formula, space group, functional, bulk modulus [GPa], measured
paraelectric LiNbO3, -, r2SCAN+rVV10, 164, LiNbO3 (R3c): bulk modulus 112 GPa
Cd2Nb2O7, Fd-3m, DFT-r2SCAN, 165, -
Sn2GeO6, "P321, trigonal", DFT-r2SCAN, 217, -
orthorhombic SmNiO3, -, r2SCAN+U, 179, "bulk modulus 167 GPa (powder, synchrotron XRD in a diamond anvil cell)"
Rb2Pt2CuAg, Pmmn, DFT-r2SCAN, 41, -
CaSc2O4, Fd-3m, DFT-PBEsol, 144, -
RbBa2PBr2, "P63/mmc, hexagonal", DFT-r2SCAN, 23, -
Ni3AuGe4, "Pm, monoclinic", DFT-r2SCAN, 96, -